Computed values

PET-OMAD-S (machine-learned potential) run on CsCl-type RhIn (Pm-3m) (remark: without LO-TO splitting) finished: highest Γ-point phonon frequency = 176 cm^-1
PET-OMAD-S (machine-learned potential) run on VAlB (Cmcm) (remark: without LO-TO splitting) finished: highest Γ-point phonon frequency = 848 cm^-1
PET-OMat-S (machine-learned potential) run on TaVC2 (P-6m2) (remark: without LO-TO splitting) finished: highest Γ-point phonon frequency = 723 cm^-1
PET-OMAD-S (machine-learned potential) run on Mg3NF3 (Pm-3m), +2.4% biaxial strain in (111), no Poisson relaxation (remark: without LO-TO splitting) finished: highest Γ-point phonon frequency = 559 cm^-1
r²SCAN run on tetragonal barium dioxide, biaxially strained by -1.2% in the (001) plane (remark: without LO-TO splitting) finished: highest Γ-point phonon frequency = 907 cm^-1; vs expt.: unstrained BaO2 (I4/mmm): highest zone-centre phonon 843 cm⁻¹ (powder, Raman)
PET-OMAD-S (machine-learned potential) run on FeSi-type cobalt monosilicide, at p = 1.5 GPa (remark: without LO-TO splitting) finished: highest Γ-point phonon frequency = 440 cm^-1; vs expt.: CoSi (B20 cubic, P213) at ambient pressure: highest zone-centre phonon 423.4 cm⁻¹ (single crystal, 40 K, inelastic neutron scattering)
PET-OMAD-S (machine-learned potential) run on HgMg2S3 (P3m1) (remark: without LO-TO splitting) finished: highest Γ-point phonon frequency = 360 cm^-1
LDA run on rock-salt lead sulphide, at p = 2 GPa (remark: without LO-TO splitting) finished: highest Γ-point phonon frequency = 99 cm^-1; vs expt.: PbS (Fm-3m) at ambient pressure: highest zone-centre phonon 65 cm⁻¹ (at 300 K)
GGA-PBE run on half-Heusler TiNiSn (F-43m) (remark: without LO-TO splitting) finished: highest Γ-point phonon frequency = 227 cm^-1; vs expt.: highest zone-centre phonon 255 cm⁻¹ (Raman spectroscopy)
PET-OMAD-S (machine-learned potential) run on TiMo2Al (P4/mmm) (remark: without LO-TO splitting) finished: highest Γ-point phonon frequency = 362 cm^-1
PET-OMAD-S (machine-learned potential) run on SrCu2Se2 (I4/mmm) (remark: without LO-TO splitting) finished: highest Γ-point phonon frequency = 180 cm^-1
PET-OMAD-S (machine-learned potential) run on GaAlN2 (R-3m) (remark: without LO-TO splitting) finished: highest Γ-point phonon frequency = 666 cm^-1
GGA-PBEsol run on CaCu5 (P6/mmm), keeping the SrCu5 lattice (remark: without LO-TO splitting) finished: highest Γ-point phonon frequency = 253 cm^-1
LDA run on In2BP2As (I-4m2) (remark: without LO-TO splitting) finished: highest Γ-point phonon frequency = 571 cm^-1
GGA-PBE run on ordered Mg0.5Hg0.5Se0.5Te0.5 (R3m) (remark: without LO-TO splitting) finished: highest Γ-point phonon frequency = 232 cm^-1
GGA-PBEsol run on hexagonal tungsten monocarbide (P-6m2) (remark: without LO-TO splitting) finished: highest Γ-point phonon frequency = 623 cm^-1
GGA-PBEsol run on In2GaN3 (P-3m1), biaxially strained by +1% in the (0001) plane (remark: without LO-TO splitting) finished: highest Γ-point phonon frequency = 546 cm^-1
GGA-PBEsol run on rock-salt sodium fluoride (remark: without LO-TO splitting) finished: highest Γ-point phonon frequency = 244 cm^-1; vs expt.: highest zone-centre phonon 250.5 cm⁻¹
LDA run on L12 scandium trialuminide, at p = 5 GPa (remark: without LO-TO splitting) finished: highest Γ-point phonon frequency = 371 cm^-1
GGA-PBEsol run on Zr2RuC (P6_3/mmc) (remark: without LO-TO splitting) finished: highest Γ-point phonon frequency = 535 cm^-1
r²SCAN run on V2CN (P-6m2) (remark: without LO-TO splitting) finished: highest Γ-point phonon frequency = 699 cm^-1
GGA-PBEsol run on BAl2P3 (P3m1) (remark: without LO-TO splitting) finished: highest Γ-point phonon frequency = 704 cm^-1
GGA-PBEsol run on MoCo2Ag (P4/mmm) (remark: without LO-TO splitting) finished: highest Γ-point phonon frequency = 265 cm^-1
LDA run on HfPtSi (F-43m) (remark: without LO-TO splitting) finished: highest Γ-point phonon frequency = 268 cm^-1